## ScGe2SbSe4S in Cm
PBEsol results
volume: 23.7 Å³ per atom

## YAlSe3 in R3m
r2SCAN+rVV10 results
volume: 24.7 Å³ per atom

## tetragonal Rh4NiIrAl6 intermetallic in I4/mmm
HSE06 results
volume: 13.0 Å³ per atom

## monoclinic Al2B2PAs3 in Cm
HSE06 results
volume: 17.4 Å³ per atom

## orthorhombic SnSTe in I2_12_12_1, -3% axial strain in the [100] direction
LDA results
remark: doubtful: it relaxed to a cell whose proportions differ from the given one's by over 8%
volume: 30.2 Å³ per atom

## wolframite-type ScNbO4 in P2/c, -1% uniaxial strain along [001]
HISS results
volume: 11.4 Å³ per atom

## monoclinic Ca6SeS5 in C2/m
r2SCAN results
volume: 23.6 Å³ per atom

## rhombohedral Ag3AuTeSe in R3, (0001) plane strained biaxially by -1.6%
PET-MAD-S 1.6 (machine-learned potential) results
volume: 23.6 Å³ per atom

## orthorhombic Zr3InN (zirconium indium nitride) in Pmmm
PET-OMAD-S (machine-learned potential) results
volume: 18.2 Å³ per atom

## cubic ordered Mg0.75Hg0.25Se in P-43m
PET-MAD-S 1.6 (machine-learned potential) results
volume: 27.2 Å³ per atom

## BaSrLa2Au8 in Immm
HSE06 results
volume: 26.2 Å³ per atom

## trigonal ordered Ga0.75Al0.25P in P3m1
optB86b-vdW results
volume: 20.5 Å³ per atom

## rhombohedral Ra4As3PH4 in R3m
TM results
volume: 27.4 Å³ per atom

## tetragonal ZrMo2N3 (zirconium molybdenum nitride) in P4/nmm
HSE06 results
volume: 10.5 Å³ per atom

## monoclinic Sc2GaN3 (scandium gallium nitride) in C2/m
PBEsol results
volume: 10.6 Å³ per atom

## InBiSb2Se2Te4 in Pm
BEEF-vdW results
volume: 33.3 Å³ per atom

## orthorhombic Sr2Y3ScO8 (strontium yttrium scandium oxide) in Pmn2_1
SevenNet-l3i5 (machine-learned potential) results
volume: 14.4 Å³ per atom

## monoclinic GaAl2N2As in Cm
PET-MAD-S 1.6 (machine-learned potential) results
volume: 13.8 Å³ per atom

## monoclinic KCP in Cc
LAK results
volume: 29.4 Å³ per atom

## monoclinic Ag2Ga2Te3S in C2
r2SCAN results
volume: 28.1 Å³ per atom

## post-perovskite MgGeO3 in Cmcm, +1% biaxial strain in the (100) plane
PBEsol results
volume: 9.3 Å³ per atom
measured: unstrained MgGeO3 (C2/c): volume = 10.88 Å³/atom (293 K, diffraction)

## triclinic AsSe5F in P1
BEEF-vdW results
remark: doubtful: it relaxed to a cell whose proportions differ from the given one's by over 8%
volume: 31.7 Å³ per atom

## orthorhombic InAl2N3 (indium aluminum nitride) in Imm2, (010) plane strained biaxially by -0.5%
PBEsol results
volume: 11.8 Å³ per atom

## tetragonal LaFe2C2 (lanthanum iron carbide) in I4/mmm
PBEsol results
volume: 12.0 Å³ per atom

## dhcp Pd in P63/mmc, +0.8% uniaxial strain along [11-20]
MACE-MPA-0 (machine-learned potential) results
volume: 15.6 Å³ per atom
measured: unstrained Pd (Fm-3m): volume = 14.75 Å³/atom (diffraction)

## tetragonal LiBaAlSb2 (lithium barium aluminum antimonide) in I-4m2
PET-OMat-S (machine-learned potential) results
volume: 28.5 Å³ per atom

## rhombohedral Cd2Zn2S3Te in R3m, (0001) plane strained biaxially by -3%
HISS+SOC results
volume: 23.3 Å³ per atom

## hexagonal CaAuAs (calcium gold arsenide) in P-6m2
PET-OMAD-S (machine-learned potential) results
volume: 22.1 Å³ per atom

## tetragonal TiCoNiGa intermetallic in I-4m2, under an applied pressure of 4 GPa
PET-OMat-S (machine-learned potential) results
volume: 12.3 Å³ per atom

## tetragonal Ga4SnAs2Se in I-42m
PET-MAD-S 1.6 (machine-learned potential) results
volume: 24.9 Å³ per atom

## Ca2RuRhN2 in Pmmm
r2SCAN results
volume: 15.8 Å³ per atom

## rhombohedral TaTi2N3 (tantalum titanium nitride) in R32
r2SCAN+SOC results
volume: 10.1 Å³ per atom